First-principles data

crystal, symmetry, case, functional, remark, result, expt.
Zn₂Ge₃Pb₃O₈, P4mm, -, HSE06@PBE, -, calculated minimum direct band gap 2.214 eV, -
rhombohedral Bi2Se3, R-3m, -, optB88-vdW, -, calculated bandgap energy 0.23 eV, "band gap 0.27 eV (tetradymite, 298 K)"
double perovskite strontium magnesium tungstate, I4/m, -, DFT-PBE, -, lattice constant a 5.627 angstrom; lattice constant c 8.052 angstrom; volumetric mass density 6.245 g/cc; avg. NN distance rNN 2.092 angstrom; shortest W–X distance (X in the first shell) 1.939 angstrom; longest W bond length in the first coordination shell 1.942 angstrom, "a = 5.588, c = 7.945 Å (295 K, powder diffraction)"
rock-salt tin(II) sulfide, Fm-3m, -, DFT-PBEsol, -, volume per atom 23.7 Å³/atom, volume 24.39 Å³/atom (diffraction)
CdZnO2, P3m1, +1.5% biaxial strain in the (0001) plane, PET-MAD-S 1.6 (machine-learned potential), -, volume per atom 14.1 Å³/atom, -
MgZnCu, Imma, -, PET-MAD-S 1.6 (machine-learned potential), -, volume per atom 14.8 Å³/atom, -
Sn2Ge3Si3, Cm, -2.4% uniaxial strain along [100], PET-MAD-S 1.6 (machine-learned potential), -, volume per atom 24.3 Å³/atom, -
MgCd₂Zn₃O₆, C222, -0.5% isotropic strain within the (010) plane, HSE06@PBE, -, calculated bandgap energy 2.02 eV, -
CoPdBr₄, -, "two-dimensional structure, fixed CoNiBr₄ cell", optB86b-vdW, -, electronic density of states near the Fermi level (within about 0.2 eV) 1.352 states/eV per atom; spin polarization ratio near the Fermi energy -39.94 %; maximum local spin moment 2.265 μ_B, -
CsIF₂, R-3m, -, PBE+D3(BJ), -, formation energy per atom -1.98 eV per atom, -
ordered W₀.₅Mo₀.₅S₂, P-6m2, "ε_[11-20] = -1%, uniaxial", optB88-vdW, doubtful, conduction-band effective mass 0.64 m_e, -
hexagonal yttrium(III) oxide, P-3m1, +3% isotropic strain within the (11-20) plane, DFT-PBEsol, -, volume per atom 13.7 Å³/atom, unstrained Y2O3 (Ia-3): volume 14.87 Å³/atom (diffraction)
Pb₂SnNb₃O₉, P-3m1, -, DFT-r2SCAN, -, calculated bandgap energy 0.00 eV, -
ordered AlAs₀.₅Sb₀.₅, R3m, +0.8% isotropic strain within the (10-10) plane, DFT (LDA), -, strain energy 1.298 meV/atom; mean biaxial stress (tension positive) 1.019 GPa, -
2H-germanium, -, -, GFN1-xTB (tight binding), -, B0 70 GPa, Ge (Fd-3m): bulk modulus 77 GPa (298 K)
InGaN2, P3m1, +0.75% uniaxial strain along [1-100], DFT-PBEsol, without LO-TO splitting, top zone-centre optical mode 643 cm^-1, -
4H-carborundum, P6₃mc, "initial structure: P63mc, variant 2", rev-vdW-DF2, -, formation energy per atom -0.29 eV per atom, formation enthalpy -66.6 kJ/mol (4H)
CoNi₃Al₄, Im-3m, -, AM05, -, electronic density of states near the Fermi level (within about 0.2 eV) 0.603 states/eV per atom; spin polarization ratio near the Fermi energy -15.71 %; maximum local spin moment 0.423 μ_B, -
KAlSiO4, P31c, -1% biaxial strain in the (0001) plane, DFT-PBEsol, -, mean high-frequency relative permittivity 2.497; zero-frequency electronic refractive index (directional average) 1.580; Δn (ne − no) 0.000, "unstrained KAlSiO4 (kaliophilite): size of the birefringence 0.005 (single crystal, at 589 nm); unstrained KAlSiO4 (kalsilite, P63): refractive index 1.542 (at 589 nm)"
Si₃H, -, "two-dimensional structure, both in-plane lattice constants changed by +1%", DFT (LDA), without LO-TO splitting, top zone-centre optical mode 2100 cm^-1, -
WCo₃PtNi₃, P-4m2, -, EAM (force field), -, volume per atom 11.8 Å³/atom, -
gold (Au), Fm-3m, +4.5% isotropic strain within the (001) plane, DFT-PBEsol, -, electronic density of states near the Fermi level (within about 0.2 eV) 0.297 states/eV per atom; ⟨vF⟩ 13.29 10⁵ m/s, -
ordered Ga₀.₅Al₀.₅N, C2/m, -, DFT-r2SCAN, -, volume per atom 10.4 Å³/atom, -
double perovskite cesium sodium lanthanum chloride, -, -, optB88-vdW, -, volume per atom 32.9 Å³/atom, -